Calculated properties

When the (11-20) face of GaAlO3 (space group No. 148) (4.9 Å thick) is calculated with DFT-PBE, the mean nearest-neighbour distance is 1.846 Å, the slab thickness between the outermost nuclei is 4.257 Å and the shortest interatomic distance is 1.765 Å.
We ran HSEsol on the (100) surface of Sr2TiSnO6 (space group I4/m) (11.2 Å film) and found that its calculated VBM–CBM gap is 4.18 eV.
When neutral V_O (site 2 of 2) in barium metastannate (BaSnO3) (space group No. 65) (30-atom supercell at -1.2% equibiaxial strain parallel to (110), pure elements as reservoirs) is calculated with DFT-PBEsol (remark: doubtful: it includes the strain energy of another functional's geometry), the formation energy is 3.85 eV.
We ran PBE0@PBE on a nanosheet of ordered Mg0.5Cd0.5I2 (space group No. 12) (thickness 1 layer) and found that its ionisation energy is 7.29 eV.
When a neutral Sb vacancy (site 2 of 3) in La2AgCuSb4 (space group P-4m2) (32-atom cell, from the pure elements) is calculated with PBE+D3 (remark: doubtful: it includes the strain energy of another functional's geometry), the formation energy is 1.41 eV.
We ran SevenNet-l3i5 (machine-learned potential) on a neutral Mg interstitial in Mg2Zn4Se3Te3 (space group P3m1) (36-atom cell, from the pure elements) and found that its formation energy is 0.71 eV.
We ran DFT (r2SCAN) on MnCoNi6 (space group No. 123) and found that its density of electronic states g(E) within roughly 0.4 eV on either side of the Fermi level is 0.735 states/eV per atom, its spin polarisation near the Fermi level is -59.31 % and its maximum spin magnetic moment on a single atom is 3.619 μ_B.
When the (11-20) face of Nb2CN (space group No. 166) (4.7 Å thick) is calculated with DFT (r2SCAN), the specific surface energy is 2.97 J/m2.
We ran DFT-PBEsol on Ba2TiSnO6 (space group No. 99) and found that its a is 5.708 Å and its c-axis lattice parameter is 4.128 Å.
We ran DFT (r2SCAN) on γ′-TiNi3 and found that its formation enthalpy is -0.45 eV per atom. When TiNi3 (P63/mmc) is measured, the formation enthalpy is -140.16 kJ/mol (298 K).
When Na2LaLuO4 (space group No. 119) is calculated with DFT-PBEsol (remark: doubtful: it includes the strain energy of another functional's geometry), the energy of mixing ΔE_mix (reference states: NaLaO2 and NaLuO2, both in space group I41/amd) is 20.16 meV atom⁻¹.
We ran rVV10 on a nanosheet of tetragonal bismuth(III) oxybromide (space group No. 129) (2-layer) and found that its ionisation energy is 7.29 eV. Experimentally, BiOBr (P4/nmm) has an ionisation energy of 5.94 eV (as-prepared powder, UPS).
When the (1 1 1) face of L12 scandium trialuminide (14.1 Å thick) is calculated with DFT-PBE (remark: doubtful: it includes the strain energy of another functional's geometry), the specific surface energy is 1.23 J/m2.
We ran DFT-PBEsol on the (1 1 0) face of ordered Mg0.5Cd0.5 (space group No. 51) (6.9 Å thick) and found that its calculated VBM–CBM gap is 0.00 eV.
When Al substituting for Sn in SnSi5C6 (space group Cm) (1 in 4) is calculated with PBE+D3(BJ), the calculated widest gap in the density of states around E_F is 1.380 eV and the calculated HOMO-LUMO energy gap ΔE_HL is 0.000 eV.
When the (0001) face of Ni2In3 (space group No. 164) (10.7 Å thick) is calculated with DFT (r2SCAN), the work function Φ is 4.22 eV.
We ran DFT-PBE on ordered Na0.5Li0.5YSe2 (space group No. 12) (remark: doubtful) and found that its effective mass of electrons is 0.46 m0.
When a neutral C-on-Si antisite (next to 1 C) in CSi3 (space group P3m1) (36-atom cell) is calculated with DFT-PBEsol, the density of electronic states g(E) within roughly 0.4 eV on either side of the Fermi level is 0.216 states/eV per atom.
When the (0 0 1) face of B1 zinc monoxide (17.1 Å thick) is calculated with DFT-PBEsol, the specific surface energy is 0.75 J/m2.
We ran DFT-PBEsol on neutral V_As (site 1 of 5) in ordered In0.8Al0.2As (space group No. 8) (vs. pure elements, 30 atoms/cell) (remark: doubtful: it includes the strain energy of another functional's geometry) and found that its formation energy is 2.66 eV.
When the (0 1 0) face of M-type yttrium orthotantalate (5.5 Å thick) is calculated with revTPSS, the ionisation energy is 7.08 eV.
We ran hybrid DFT (HSE06) on a neutral Li vacancy in LiMgN (space group Pnma) (24-atom cell) and found that its calculated widest gap in the density of states around E_F is 3.173 eV and its calculated HOMO-LUMO energy gap ΔE_HL is 0.000 eV. When undoped LiMgN (alloy, Fm-3m) is measured, the band gap is 3.3 eV.
We ran DFT-PBE on Hf3ZrO8 (space group Pmm2) and found that its calculated widest gap in the density of states around E_F is 4.443 eV and its calculated HOMO-LUMO energy gap ΔE_HL is 4.443 eV.
We ran DFT-PBE on NbMoN2 (space group Pmm2) and found that its density of electronic states g(E) within roughly 0.4 eV on either side of the Fermi level is 0.386 states/eV per atom.
When LuY (space group No. 166) is calculated with DFT-PBEsol, the a is 3.449 Å, the c-axis lattice parameter is 16.86 Å, the density is 7.568 g/cm3, the mean nearest-neighbour distance is 3.444 Å and the shortest interatomic distance is 3.444 Å.
We ran PET-OMAD-S (machine-learned potential) on In5AlAs2Sb4 (space group No. 6) and found that its Debye temperature derived from elastic moduli is 211.6 K.
When the (0 0 1) face of Co5Ni (space group No. 10) (18.0 Å thick) is calculated with MEAM (force field), the specific surface energy is 1.78 J/m2.
We ran DFT-PBE on PdNi (space group No. 166) and found that its a is 2.691 Å, its c-axis lattice parameter is 25.55 Å, its density is 10.27 g/cm3, its mean nearest-neighbour distance is 2.537 Å and its shortest interatomic distance is 2.440 Å.
When ordered K0.5Na0.5H (space group No. 123) is calculated with DFT-PBEsol, the G_H is 13.82 GPa, the aggregate Young's modulus Y (VRH) is 33.05 GPa, the energy of mixing ΔE_mix (reference states: NaH and KH, both in space group Fm-3m) is 51.62 meV atom⁻¹, the Poisson's ratio from the Hill-averaged bulk and shear moduli is 0.196, the polycrystalline longitudinal sound velocity is 5.007 km s⁻¹ and the polycrystalline shear wave velocity is 3.080 km s⁻¹.
We ran PET-MAD-S 1.6 (machine-learned potential) on the (110) surface of beta-Ga2O3 (space group C2/m) (9.0 Å film) and found that its specific surface energy is 1.69 J/m2.
When the (11-20) surface of AgCoO2 (space group R-3m) (5.7 Å film) is calculated with DFT (r2SCAN), the specific surface energy is 1.64 J/m2.
When dilithium disulfide (LiS) (space group No. 194) is calculated with DFT-PBE, the formation enthalpy is -0.94 eV per atom.